crystal, symmetry, case, functional, remark, result, observed
rutile F2Mn, P42/mnm, -, PBEsol+U, on the crystal relaxed again in that, static permittivity 7, -
MnSO4, Cmcm, -, revTPSS, -, energy of formation -1.4 eV/atom, "formation enthalpy = -254.5 kcal/mol, or -1.839 eV/atom (298 K)"
c-N4Zr3, -, -, r2SCANh, -, lattice constant a 6.764 Å, a = 6.74 Å (cubic (c-N4Zr3))
Ba2NiWO6, Fm-3m, -, r2SCAN+rVV10, -, longitudinal speed of sound 5.74 km/s; transverse speed of sound 3.20 km/s; Debye temperature 450 K, -
zinc-blende CdTe, F-43m, -, r2SCAN+D3, -, lattice constant a 6.521 Å, "a = 6.48 Å (zincblende, 300 K)"
spinel Cr2S4Zn, -, -, RPBE, without LO-TO splitting, top optical phonon 356 cm-1, -
B1 IRb, -, -, optB86b-vdW, -, elastic constant C33 31.9 GPa; elastic constant C44 2.5 GPa; elastic constant C66 2.5 GPa, C44 = 2.778 GPa
B6Yb, Pm-3m, -, SCAN, -, energy of formation -0.5 eV/atom, -
alpha-Fe2O3, R-3c, -, vdW-DF-cx, -, bulk modulus 178 GPa, "bulk modulus = 199 GPa (hematite, isothermal, pressure derivative assumed 4, powder XRD)"
cubic Laves phase Fe2Lu, -, -, rVV10, -, lattice constant a 7.148 Å, a = 7.218 Å (MgCu2 type)
titanite-type CaO5Si2, C2/c, -, "HSE06+D3, Reuss's bound, as under hydrostatic pressure", -, bulk modulus 180 GPa, "bulk modulus = 178.2 GPa (titanite structure, A2/a, isothermal, high-pressure phase, K' fixed at 4, high-pressure X-ray diffraction)"
AlCTa2 MAX phase, P63/mmc, -, BEEF-vdW, -, energy of formation -0.5 eV/atom, -
PrPt, Pnma, structure from r2SCAN relaxation, RPA, -, energy of formation -1.1 eV/atom, "PrPt (Cmcm): formation enthalpy = -206.9 kJ/mol (298 K, high temperature calorimetry)"
Cr3Si, Pm-3n, -, DFT-LDA, -, isotropic shear modulus 172 GPa; isotropic Young's modulus 428 GPa; isotropic Poisson's ratio 0.248; elastic constant C11 542 GPa; elastic constant C12 154 GPa; elastic constant C13 154 GPa, "shear modulus = 137 GPa, Young's modulus = 342 GPa (single crystal, Voigt-Reuss mean of ultrasonic elastic constants), Poisson's ratio = 0.286, C11 = 416 GPa, C12 = 98.7 GPa"
AlSb, -, -, "PET-MAD (a learned potential that was trained on r2SCAN), at its own relaxed structure and not DFT's", -, volume 30 Å³/atom, volume = 28.86 Å³/atom (diffraction)
L12 AlZr3, -, -, vdW-DF3-opt2, -, bulk modulus 104 GPa, -
9R-BaRuO3, R-3m, -, rVV10, in its own antiferromagnetic order, net moment 0.0 μB/atom, "BaRuO3 (3C cubic perovskite, Pm-3m): saturation moment per atom = 0.16 μB"
OSeTh, P4/nmm, -, r2SCAN meta-GGA, -, energy of formation -3.2 eV/atom, -
empressite (AgTe), -, -, HSEsol, -, calculated least direct gap 0.81 eV, band gap = 0.73 eV (orthorhombic)
BaTm2ZnO5, Pnma, -, HSE06+D3, 4f levels left out, calculated band gap 4.8 eV, -
CeK2O8P2, I41/amd, -, RPBE, -, energy of formation -2.4 eV/atom, -
RbCaF3, Pm-3m, -, HSEsol, -, isotropic shear modulus 29.6 GPa; isotropic Young's modulus 75.4 GPa; isotropic Poisson's ratio 0.272; elastic constant C11 121 GPa; elastic constant C12 22.1 GPa; elastic constant C13 22.1 GPa, "shear modulus = 27.28 GPa (cubic perovskite, 298 K, Hill average of measured single-crystal elastic constants, ultrasonic pulse), Poisson's ratio = 0.27 (cubic perovskite, 298 K, Hill average of measured single-crystal elastic constants, ultrasonic pulse)"
Be2C, Fm-3m, -, "PET-MAD (a learned potential that was trained on r2SCAN), at its own relaxed structure and not DFT's", -, energy of formation -0.3 eV/atom, formation enthalpy = -27.06 kcal/mol (298 K)
ordoñezite (O6Sb2Zn), -, -, DFT (PBEsol), -, lattice constant a 4.692 Å; lattice constant c 9.330 Å, "a = 4.653, c = 9.28 Å (single crystal, X-ray diffraction)"
NaBaP3O9, P212121, on the r2SCAN structure, G0W0 from r2SCAN, -, calculated least direct gap 9.26 eV, -
Sr2Si5N8, Pmn21, -, r2SCAN+D4, -, energy of formation -1.4 eV/atom, -
CaO, -, -, DFT (PBEsol), -, volume 14 Å³/atom, "volume = 13.95 Å³/atom (298 K, diffraction)"
inverse spinel Fe2MgO4, Imma, -, r2SCAN meta-GGA, without LO-TO splitting, top optical phonon 679 cm-1, -
Sc3CrO6, R-3, -, DFT (PBE), the highest polar mode's, TO phonon at Γ 600 cm⁻¹, -
green phase BaCuO5Tm2, -, -, revPBE, in its own antiferromagnetic order; 4f moments left out, net moment 0.0 μB/atom, -
greenockite (CdS), -, -, DFT-LDA, -, energy of formation -0.6 eV/atom, "formation enthalpy = -161.9 kJ/mol (single crystal, 298 K)"
B1 CaS, -, -, PBE+D3, without LO-TO splitting, top optical phonon 235 cm-1, "highest zone-centre phonon = 229 cm⁻¹ (single crystal, infrared reflection)"